hafnium manganese antimonide HfMn2Sb2 [I4/mmm]
functional: LDA
cell volume per atom: 17.9 Å³/atom

MgPdO3 [P63/mmc]
functional: r2SCAN
cell volume per atom: 15.8 Å³/atom

silver bismuth telluride AgBiTe2 [R-3m], initialized in the R-3m phase
functional: r2SCAN+rVV10
cell volume per atom: 29.1 Å³/atom
observed: AgBiTe2 (P-3m1): volume = 29.89 Å³/atom (diffraction)

Sr2IrNi [R3m]
functional: r2SCAN
cell volume per atom: 30.8 Å³/atom

tantalum platinum telluride TaPtTe5 [Cmcm], -3% isotropic strain within the (010) plane
functional: r2SCAN+D3(BJ)
cell volume per atom: 26.8 Å³/atom

magnesium silver manganese oxide MgAg2MnO4 [P2/m], -0.75% isotropic strain within the (001) plane
functional: r2SCAN
cell volume per atom: 11.7 Å³/atom

C14H12F12I2N2 [P-1]
functional: PET-MAD-S 1.6+D3(BJ) (machine-learned potential)
cell volume per atom: 11.8 Å³/atom
observed: volume = 12.08 Å³/atom (90 K, diffraction)

CH3SiNO [Pnma]
functional: rVV10
cell volume per atom: 12.2 Å³/atom